[PET-OMAD-S (machine-learned potential)] Ti2TaNbCu8 (C2/m), -2% biaxial strain in the (010) plane: strain energy per atom = 11.48 meV atom⁻¹, average in-plane stress (σxx + σyy)/2 (tensile > 0) = -7.177 GPa
[r2SCAN] CdAl2 (Fm-3m) (remark: without LO-TO splitting): maximum zone-center phonon frequency (no LO-TO splitting) = 213 cm⁻¹
[r2SCAN] Ru3ZnAl4 (Pmmm): EPC constant λ = 0.268, electron MFP at room temperature = 15.20 nm
[HSE06] Y3SbS2 (Immm): calculated band gap = 0.00 eV
[PBEsol] bixbyite In2O3 (Ia-3), -1.2% (001) biaxial strain: atomic volume = 13.0 Å3/atom [experiment: unstrained In2O3 (Ia-3): volume 12.94 Å³/atom (diffraction)]
[r2SCAN] CoGe2 (I4/mcm): lattice constant a = 5.708 Å, cell parameter along the c axis = 5.035 Å, density = 8.268 g/cm^3, mean nearest-neighbour (NN) spacing = 2.488 Å [experiment: CoGe2 (face-centered orthorhombic): density 7.5 g/cm³]
[r2SCAN] CaPbSSe (R3m): ΔEf = -1.51 eV/atom
[PBEsol] Ga3Al2P5 (Imm2), with the lattice vectors of Ga3Al2As5: calculated Eg (direct) = 1.345 eV
[PBEsol] Ga2S2Te (I41md): average ε∞ = 6.819, zero-frequency electronic refractive index (directional average) = 2.611, ne − no = -0.093
[HSE06] K2Li2ThS4 (C2/m): calculated band gap = 3.50 eV
[r²SCAN+D3(BJ)] ZrSn2S5Se (P3m1) (remark: without LO-TO splitting): maximum zone-center phonon frequency (no LO-TO splitting) = 358 cm⁻¹
[BEEF-vdW] ScInSb2Te6 (R3m): DOS within ~0.2 eV of EF = 0.193 states/eV per atom
[r2SCAN] Cu2InGaTe4 (I-4), +2.25% (110) biaxial strain: strain energy per atom = 8.805 meV atom⁻¹, average in-plane stress (σxx + σyy)/2 (tensile > 0) = 2.128 GPa
[rev-vdW-DF2] ZrZn2Ge (I4/mmm): atomic volume = 17.4 Å3/atom
[RS-DDH] HgPtCl6 (C2/m), uniaxial strain ε = +1.5% along [001]: calculated band gap = 3.14 eV
[r2SCAN] CoNi2Ga (P4/mmm): wavenumber of the lowest-lying optical phonon at the Brillouin zone centre (negative if imaginary) = 173.7 cm⁻¹
[vdW-DF-cx] LaAu2Zn2 (I4/mmm): wavenumber of the lowest-lying optical phonon at the Brillouin zone centre (negative if imaginary) = 54.18 cm⁻¹
[PBEsol] Ti3Cu (Pm-3n): bulk modulus B0 = 135 GPa
[HISS] MoAl2Cu (Pmmm): atomic volume = 14.1 Å3/atom
[r2SCAN] CaPd2SiAs (I4mm): (ρλ)_c = 10.06 10⁻¹⁶ Ω m²
[r2SCAN] MgHg2S3 (Immm), with the lattice vectors of MgCd2S3: mean nearest-neighbour (NN) spacing = 2.648 Å, average of the 6 shortest interatomic distances from the Hg site = 2.722 Å
[r²SCAN-L] RbAgPtF6 (P312): ΔEf = -1.81 eV/atom
[LAK] VSiGe (P3212): atomic volume = 13.7 Å3/atom
[PET-OMat-S (machine-learned potential)] RbAuC2 (P4/mmm): atomic volume = 27.8 Å3/atom